Calculations on Al4GeO7 (#31) with DFT-r2SCAN yield a computed direct gap Eg^dir of 4.80 eV.
Calculations on NaBaSbSe3 (#14) with r2SCANh yield a computed direct gap Eg^dir of 2.38 eV, a density of 4.66 g cm⁻³ and an energy above the lowest-energy combination of other phases of -10 meV per atom.
With DFT-HSE06, we obtain for indium selenide bromide (#14) a computed direct gap Eg^dir of 2.66 eV.
Calculations on Cd4ZnSe5 (#82) with DFT-HSE06 yield a computed direct gap Eg^dir of 1.62 eV.
With DFT-HSE06, we obtain for Li4OsH6 (R-3c) a computed direct gap Eg^dir of 4.00 eV and a computed E_gap with SO coupling of 3.69 eV.
Calculations on Ag2HgSnSeS3 (Cm) with DFT-HSE06 yield a computed direct gap Eg^dir of 0.78 eV.
Calculations on BaCdSe2 (#62) with HSEsol yield a computed direct gap Eg^dir of 2.07 eV, a density of 5.82 g cm⁻³ and an energy above the lowest-energy combination of other phases of 31 meV per atom.
Calculations on Zn3Al2Se6 (#146) with DFT-HSE06 yield a computed direct gap Eg^dir of 2.80 eV, a density of 4.50 g cm⁻³ and an energy above the lowest-energy combination of other phases of 21 meV per atom.
Calculations on Na5InO4 (#59) with DFT-HSE06 yield a computed direct gap Eg^dir of 3.31 eV, a computed E_gap with SO coupling of 3.29 eV, a density of 3.19 g cm⁻³ and an energy above the lowest-energy combination of other phases of -16 meV per atom.
Calculations on MgMnPF (#129) with DFT-HSE06 yield a computed direct gap Eg^dir of 1.73 eV.
With DFT-HSE06, we obtain for Mg4HgS5 (#166) a computed direct gap Eg^dir of 2.28 eV.
Calculations on Ga2Se5 (#12) with DFT-HSE06 yield a computed direct gap Eg^dir of 2.30 eV.
Calculations on Al5As3Se3 (#25) with DFT-HSE06 yield a computed direct gap Eg^dir of 2.08 eV, a computed E_gap with SO coupling of 2.07 eV, a density of 3.72 g cm⁻³ and an energy above the lowest-energy combination of other phases of 14 meV per atom.
With DFT-HSE06, we obtain for GeSi7 (#160) a computed direct gap Eg^dir of 1.99 eV, a density of 2.74 g cm⁻³ and an energy above the lowest-energy combination of other phases of 7 meV per atom.
With DFT-HSE06, we obtain for KPb (#142) a computed direct gap Eg^dir of 0.99 eV.
With DFT-HSE06, we obtain for hafnium molybdate (#164) a computed direct gap Eg^dir of 4.87 eV.
Calculations on MnGeO4 (I41md) with r2SCAN+U yield a computed direct gap Eg^dir of 1.54 eV.
With DFT-HSE06, we obtain for GdTiTaO6 (P312) a computed direct gap Eg^dir of 5.11 eV and a computed E_gap with SO coupling of 5.08 eV.
With DFT-HSE06, we obtain for Cs2GeTe3O12 (#166) a computed direct gap Eg^dir of 2.65 eV.
Calculations on SrLaZnRuO6 (#7) with DFT-HSE06 yield a computed direct gap Eg^dir of 2.71 eV and a computed E_gap with SO coupling of 2.59 eV.
With DFT-HSE06, we obtain for Bi14WO24 (#1) a computed direct gap Eg^dir of 4.05 eV, a density of 8.49 g cm⁻³ and an energy above the lowest-energy combination of other phases of -1 meV per atom.
Calculations on zircon-type ScPO4 (I41/amd) with DFT-HSE06 yield a computed direct gap Eg^dir of 6.99 eV, a density of 3.69 g cm⁻³ and an energy above the lowest-energy combination of other phases of -117 meV per atom. Experimentally, ScPO4 (I41/amd) has a density of 3.71 g/cm³ (pretulite, calculated from X-ray cell).
Calculations on CsGaS3 (#14) with DFT-HSE06 yield a computed direct gap Eg^dir of 3.67 eV. Experiment gives it an optical gap of 2.78 eV (at an unstated temperature, by diffuse reflectance spectroscopy, on a powder).
With DFT-HSE06, we obtain for CaCdO2 (#51) a computed direct gap Eg^dir of 3.10 eV, a density of 4.85 g cm⁻³ and an energy above the lowest-energy combination of other phases of 43 meV per atom. Experiment gives Cd0.5Ca0.5O (alloy, Fm-3m) an optical gap of 2.83 eV.